Simulation summary

GGA-PBEsol run on AgMo (space group Pm-3m, cubic) finished: theoretical density = 10.56 g/cm^3, mean nearest-neighbour distance = 2.751 angstrom, a = 3.176 angstrom, shortest interatomic distance involving Mo = 2.751 angstrom
GGA-PBEsol run on NbZn (space group P4/mmm) finished: theoretical density = 8.495 g/cm^3, mean nearest-neighbour distance = 2.793 angstrom, a = 2.804 angstrom, cell parameter along the c axis = 3.935 angstrom, avg. NN distance at the Zn site (12 neighbors) = 2.797 angstrom
GGA-PBEsol run on GeO2 (space group P2_13, cubic) finished: theoretical density = 3.584 g/cm^3, mean nearest-neighbour distance = 1.754 angstrom, a = 7.292 angstrom, avg. NN distance at the Ge site (4 neighbors) = 1.762 angstrom; vs observed: GeO2 (tetragonal, P42/mnm): density = 6.239 g/cm³ (298 K)
GGA-PBEsol run on MnSrSi (space group P4/nmm, tetragonal) finished: theoretical density = 4.078 g/cm^3, mean nearest-neighbour distance = 2.616 angstrom, a = 3.931 angstrom, cell parameter along the c axis = 8.991 angstrom, avg. NN distance at the Sr site (8 neighbors) = 3.277 angstrom
GGA-PBEsol run on Co6MoW (space group P4/mmm, tetragonal) finished: theoretical density = 11.73 g/cm^3, mean nearest-neighbour distance = 2.507 angstrom, a = 5.024 angstrom, cell parameter along the c axis = 3.551 angstrom, avg. NN distance at the W site (12 neighbors) = 2.515 angstrom
r²SCAN run on Hf2TiO6 (space group P-3m1) finished: theoretical density = 9.078 g/cm^3, mean nearest-neighbour distance = 2.111 angstrom, a = 3.524 angstrom, cell parameter along the c axis = 8.519 angstrom, avg. NN distance at the Ti site (8 neighbors) = 2.107 angstrom
GGA-PBEsol run on AlGaIn2Sb4 (space group Cm, monoclinic) finished: theoretical density = 5.344 g/cm^3, mean nearest-neighbour distance = 2.696 angstrom, a = 29.27 angstrom, lattice parameter b = 4.476 angstrom, cell parameter along the c axis = 7.745 angstrom, β (conventional cell) = 95.04 deg
GGA-PBE run on FeSi-type RuSi finished: theoretical density = 8.078 g/cm^3, mean nearest-neighbour distance = 2.393 angstrom, a = 4.736 angstrom, avg. NN distance at the Ru site (13 neighbors) = 2.709 angstrom; vs observed: density = 8.25 g/cm³ (FeSi type), a = 4.703 Å (FeSi type)
GGA-PBEsol run on SiGe (space group P3m1, trigonal) finished: theoretical density = 3.902 g/cm^3, mean nearest-neighbour distance = 2.404 angstrom, a = 3.923 angstrom, cell parameter along the c axis = 16.08 angstrom, avg. NN distance at the Ge site (4 neighbors) = 2.405 angstrom
rev-vdW-DF2 run on Cr2SeTe (space group P4mm, tetragonal) finished: theoretical density = 6.384 g/cm^3, mean nearest-neighbour distance = 2.473 angstrom, a = 3.552 angstrom, cell parameter along the c axis = 6.402 angstrom, avg. NN distance at the Cr site (8 neighbors) = 2.514 angstrom
GGA-PBEsol run on WC-type CrC (space group P-6m2) finished: theoretical density = 6.604 g/cm^3, mean nearest-neighbour distance = 2.018 angstrom, a = 2.672 angstrom, cell parameter along the c axis = 2.602 angstrom, avg. NN distance at the Cr site (6 neighbors) = 2.018 angstrom
GGA-PBE run on NbO2Br (space group P4/mmm, tetragonal) finished: theoretical density = 4.262 g/cm^3, mean nearest-neighbour distance = 2.117 angstrom, a = 3.868 angstrom, cell parameter along the c axis = 5.333 angstrom, avg. NN distance at the Nb site (4 neighbors) = 1.934 angstrom
GGA-PBEsol run on B20-type MnGe, biaxially strained by -1.5% in the (001) plane finished: theoretical density = 8.437 g/cm^3, mean nearest-neighbour distance = 2.371 angstrom, shortest Ge–X distance (X in the first shell) = 2.371 angstrom, largest Ge–ligand distance in the first coordination shell = 2.902 angstrom, εzz (z normal to the (001) plane) = 0.863 %
GGA-PBEsol run on Te2MoO9 (space group P4/mmm) finished: theoretical density = 5.000 g/cm^3, mean nearest-neighbour distance = 1.894 angstrom, a = 3.799 angstrom, avg. NN distance at the Te site (6 neighbors) = 1.903 angstrom
GGA-PBEsol run on NiPtSi2 (space group Pmn2_1, orthorhombic) finished: theoretical density = 9.571 g/cm^3, mean nearest-neighbour distance = 2.345 angstrom, a = 3.500 angstrom, lattice parameter b = 5.339 angstrom, cell parameter along the c axis = 5.756 angstrom, avg. NN distance at the Ni site (10 neighbors) = 2.568 angstrom
r²SCAN run on AuIn2Sb (space group F-43m, cubic) finished: theoretical density = 9.315 g/cm^3, mean nearest-neighbour distance = 3.166 angstrom, a = 7.313 angstrom, avg. NN distance at the In site (8 neighbors) = 3.166 angstrom
GGA-PBEsol run on AlNbTiC (space group P-6m2, hexagonal), P-6m2 ordering, 0% unlike pairs finished: theoretical density = 5.337 g/cm^3, mean nearest-neighbour distance = 2.313 angstrom, a = 3.062 angstrom, cell parameter along the c axis = 27.55 angstrom
GGA-PBE run on RuZrHfN3 (space group P2_1/m, monoclinic) finished: theoretical density = 9.974 g/cm^3, mean nearest-neighbour distance = 2.176 angstrom, a = 5.532 angstrom, lattice parameter b = 3.235 angstrom, cell parameter along the c axis = 7.748 angstrom, β (conventional cell) = 97.50 deg
GGA-PBE run on Al3YO6 (space group R3, rhombohedral) finished: theoretical density = 4.465 g/cm^3, mean nearest-neighbour distance = 1.920 angstrom, a = 5.066 angstrom, cell parameter along the c axis = 13.35 angstrom, avg. NN distance at the Al site (6 neighbors) = 1.949 angstrom
GGA-PBE run on tetragonal YOCl (space group P4/nmm) finished: theoretical density = 4.515 g/cm^3, mean nearest-neighbour distance = 2.531 angstrom, a = 3.909 angstrom, cell parameter along the c axis = 6.755 angstrom, avg. NN distance at the Y site (4 neighbors) = 2.251 angstrom; vs observed: a = 3.903, c = 6.597 Å (diffraction)
r²SCAN run on LuAlO3 (space group R-3c) finished: theoretical density = 8.411 g/cm^3, mean nearest-neighbour distance = 1.944 angstrom, a = 5.225 angstrom, cell parameter along the c axis = 12.52 angstrom, avg. NN distance at the Lu site (3 neighbors) = 2.178 angstrom; vs observed: LuAlO3 (perovskite, Pnma): density = 8.34 g/cm³ (single crystal)
GGA-PBE run on Ti (space group Im-3m) finished: theoretical density = 4.609 g/cm^3, mean nearest-neighbour distance = 2.819 angstrom, a = 3.255 angstrom, avg. NN distance at the Ti site (8 neighbors) = 2.819 angstrom; vs observed: density = 4.32 g/cm³ (β, high-temperature phase, measurement temperature unclear), a = 3.31 Å (β, bcc, high-temperature phase)
GGA-PBE run on epsilon-FeSi (space group P2_13, cubic), -3% uniaxial deformation along [001] finished: theoretical density = 6.424 g/cm^3, mean nearest-neighbour distance = 2.269 angstrom, shortest Si–X distance (X in the first shell) = 2.269 angstrom, largest Si–ligand distance in the first coordination shell = 2.779 angstrom, mean strain normal to the load axis = 0.833 %; vs observed: unstrained FeSi (cubic, P213): density = 6.1 g/cm³ (298 K)
r²SCAN run on Ti3SiGe4 (space group P3m1, trigonal) finished: theoretical density = 3.936 g/cm^3, mean nearest-neighbour distance = 2.473 angstrom, a = 4.049 angstrom, cell parameter along the c axis = 13.73 angstrom, avg. NN distance at the Ti site (4 neighbors) = 2.530 angstrom
GGA-PBEsol run on NbYO4 (space group P-42_1m, tetragonal) finished: theoretical density = 5.244 g/cm^3, mean nearest-neighbour distance = 2.004 angstrom, a = 4.868 angstrom, cell parameter along the c axis = 6.570 angstrom, avg. NN distance at the Y site (6 neighbors) = 2.240 angstrom; vs observed: NbYO4 (β-fergusonite, C2/c): density = 5.57 g/cm³ (calculated from cell)
GGA-PBE run on MoHfO4F2 (space group Pmmm, orthorhombic) finished: theoretical density = 4.939 g/cm^3, mean nearest-neighbour distance = 1.927 angstrom, a = 3.896 angstrom, lattice parameter b = 4.121 angstrom, cell parameter along the c axis = 7.881 angstrom, avg. NN distance at the Hf site (6 neighbors) = 2.044 angstrom
PBE+D3(BJ) run on InSb3Se3Te3 (space group R3m) finished: theoretical density = 6.402 g/cm^3, mean nearest-neighbour distance = 2.910 angstrom, a = 4.161 angstrom, cell parameter along the c axis = 57.09 angstrom, avg. NN distance at the In site (6 neighbors) = 2.988 angstrom
GGA-PBE run on Mn2FeCSi (space group P4/mmm, tetragonal) finished: theoretical density = 6.587 g/cm^3, mean nearest-neighbour distance = 2.019 angstrom, a = 3.730 angstrom, cell parameter along the c axis = 3.728 angstrom, avg. NN distance at the Si site (12 neighbors) = 2.637 angstrom
GGA-PBEsol run on TaNbAl4 (space group P2) finished: theoretical density = 6.483 g/cm^3, mean nearest-neighbour distance = 2.739 angstrom, a = 4.949 angstrom, lattice parameter b = 8.768 angstrom, cell parameter along the c axis = 6.911 angstrom, β (conventional cell) = 101.9 deg
GGA-PBEsol run on RuCoIrSi6 (space group I4mm) finished: theoretical density = 6.790 g/cm^3, mean nearest-neighbour distance = 2.363 angstrom, a = 3.800 angstrom, cell parameter along the c axis = 17.64 angstrom, avg. NN distance at the Ir site (8 neighbors) = 2.459 angstrom
r²SCAN run on MoGa (space group P213) finished: theoretical density = 8.921 g/cm^3, mean nearest-neighbour distance = 2.525 angstrom, a = 4.978 angstrom, avg. NN distance at the Ga site (13 neighbors) = 2.855 angstrom
GGA-PBEsol run on WNb6 (space group Fmmm) finished: theoretical density = 10.26 g/cm^3, mean nearest-neighbour distance = 2.780 angstrom, a = 3.245 angstrom, lattice parameter b = 4.541 angstrom, cell parameter along the c axis = 32.55 angstrom, avg. NN distance at the Nb site (8 neighbors) = 2.819 angstrom